Se$_{8}$Sn$_{3}$Ta, antimony incorporated on the tin sublattice (site 1 of 2) in a sheet, 1 of 6 replaced; r2SCAN+rVV10; DOS within ~0.4 eV of E$_{F}$ 0.163 states/eV per atom
Al$_{4}$As$_{2}$PSb in P$\bar{4}$2m; B3LYP; computed maximum gap around the Fermi energy 1.955 eV; computed energy separation between the highest filled and lowest empty states 1.955 eV
GaInN$_{2}$ in P3m1, (11$\bar{2}$0) face, 5.0 Å thick film; PET-MAD-S 1.6+D3(BJ) (machine-learned potential); surface energy per unit area 1.71 J/m^2
As$_{2}$Ga$_{2}$InP in P3m1, (11$\bar{2}$0) face, 8.2 Å thick film; r²SCAN; conduction band minimum below the vacuum level 3.79 eV
AlGaO$_{3}$ in R$\bar{3}$, (0001) face, 17.9 Å thick film; HSE06@PBE; computed band gap 5.30 eV; vs lab value: AlGaO3 (alloy, R-3c): band gap = 6.45 eV (film, XPS energy-loss onset)
beta-ruthenium tetraphosphide in P$\bar{1}$, neutral phosphorus-site vacancy (site 2 of 6), P-rich limit, 30-atom supercell; vdW-DF-cx (remark: doubtful: it includes the strain energy of another functional's geometry); formation energy E$_{f}$ 3.12 eV
As$_{2}$LaNi$_{2}$ in Cmme, cobalt incorporated on the nickel sublattice (4-fold site), 1 of 12 replaced; PBEsol; a-axis lattice constant 5.929 Å; b-axis lattice constant 5.954 Å; cell length c 9.386 Å; average bond length at the dopant site (4 nearest neighbors) 2.405 Å; relative change in volume per atom -0.134 %
wurtzite CdS in P63mc, Bi substituting for S, 1 in 18; r2SCAN+rVV10 (remark: doubtful); computed maximum gap around the Fermi energy 0.544 eV; vs lab value: undoped CdS (P63mc): band gap = 2.42 eV (bulk)
monoclinic ZrO2 in P21/c, (010) surface, 5.2 Å film; PBE0@PBE; computed band gap 4.31 eV; vs lab value: bulk ZrO2 (monoclinic, P21/c): band gap = 5.83 eV (direct)
3C-gallium phosphide; GFN1-xTB (tight binding); longitudinal sound velocity v$_{l}$ (polycrystalline) 5.661 km/s; aggregate shear-wave velocity V$_{S}$ 3.162 km/s; θ$_{D}$ from elastic constants 370.9 K; vs lab value: longitudinal speed of sound = 6.32 km/s (298 K), transverse speed of sound = 3.75 km/s, Debye temperature = 446 K (sphalerite)
HfN$_{5}$Ti$_{4}$ in I4/m; PBE; DOS within ~0.4 eV of E$_{F}$ 0.438 states/eV per atom
Na4SiGeS6 in Cm; PBE; volume per atom 25.2 Å³ per atom
Al$_{6}$NbTa in C2/m; vdW-DF; DOS within ~0.2 eV of E$_{F}$ 0.133 states/eV per atom
CaGeHNi in P4/nmm, (100) face, 7.9 Å thick film; PBEsol; geometric slab thickness excluding atomic radii 6.147 Å; shortest interatomic distance 2.230 Å
GeSiSn$_{2}$ in C2; PET-OMat-S (machine-learned potential); volume per atom 29.0 Å³ per atom
N$_{2}$WZr in P3, neutral zirconium-site vacancy (6-fold site), vs. pure elements, 36 atoms/cell; MACE-MPA-0 (machine-learned potential); formation energy E$_{f}$ 2.79 eV
Ta2CN in Pmma; r²SCAN; DOS within ~0.4 eV of E$_{F}$ 0.411 states/eV per atom
Mo$_{3}$S$_{7}$SeV in Cm; LDA; DOS within ~0.4 eV of E$_{F}$ 0.255 states/eV per atom
Cd$_{4}$MgO$_{6}$Zn in Cm; PBE; mixing energy relative to MgZn$_{5}$O$_{6}$ and MgCd$_{5}$O$_{6}$ in the Cm structure 4.096 meV/atom
lithium thiogallate (LiGaS$_{2}$) in R3m, neutral gallium self-interstitial, vs. pure elements, 28 atoms/cell; PBE+D3 (remark: doubtful: it includes the strain energy of another functional's geometry); formation energy E$_{f}$ 1.16 eV
silicon diselenide (SiSe$_{2}$) in P3$_{1}$21; MACE-MPA-0 (machine-learned potential); volume per atom 26.3 Å³ per atom; vs lab value: SiSe2 (Ibam): volume = 28.28 Å³/atom (diffraction)
pyrite-type palladium disulfide in Pa$\bar{3}$, chlorine incorporated on the sulfur sublattice, 1 of 16 replaced; PET-OMat-S (machine-learned potential); energy of substitution 0.40 eV
PtS$_{2}$Se$_{2}$Sn in P3m1, neutral platinum-site vacancy, vs. pure elements, 24 atoms/cell; PW91 (remark: doubtful: it includes the strain energy of another functional's geometry); formation energy E$_{f}$ 3.27 eV
B20 cobalt monosilicide, germanium incorporated on the silicon sublattice, 1 of 16 replaced; PBEsol; a-axis lattice constant 4.398 Å; average bond length at the dopant site (13 nearest neighbors) 2.550 Å; relative change in volume per atom 0.801 %
BrO$_{3}$Rb in R3m, (11$\bar{2}$0) face, 12.3 Å thick film; r²SCAN; conduction band minimum below the vacuum level 2.28 eV
Ge$_{2}$Pt$_{3}$SiTi$_{3}$ in I$\bar{4}$m2; PBE; a-axis lattice constant 4.212 Å; cell length c 17.89 Å; density ρ 9.442 g/cm^3; mean NN distance 2.572 Å; shortest interatomic distance 2.551 Å
KRbS$_{3}$ in Cmc2$_{1}$; optB88-vdW; volume per atom 28.2 Å³ per atom
nickel disilicide (NiSi$_{2}$) in Fm$\bar{3}$m, (111) face, 15.6 Å thick film; PBE (remark: doubtful: it includes the strain energy of another functional's geometry); surface energy per unit area 0.99 J/m^2
C$_{2}$HfTi in R$\bar{3}$m, (11$\bar{2}$0) face, 4.7 Å thick film; LDA; DOS within ~0.2 eV of E$_{F}$ 0.463 states/eV per atom
Bi2Te3-type indium(III) telluride, sheet, N = 3 layers; PBE+D4; cleaving energy 0.53 J/m^2
GaIn$_{3}$Se$_{2}$Te$_{2}$ in C2, (100) face, 12.2 Å thick film; HSE06 (remark: doubtful: the cells may differ in a second way, such as a distortion that only some of them made, so their differences needn't come from the stated change); conduction band minimum below the vacuum level 4.35 eV
N$_{5}$Nb$_{2}$Ta$_{3}$ in Amm2; PBEsol; DOS within ~0.4 eV of E$_{F}$ 0.111 states/eV per atom